Computed values

According to DFT-PBEsol, ReB2 [R-3m] has a volume per atom of 8.8 A^3/atom. As measured, ReB2 (P63/mmc) has a volume of 9.08 Å³/atom (diffraction).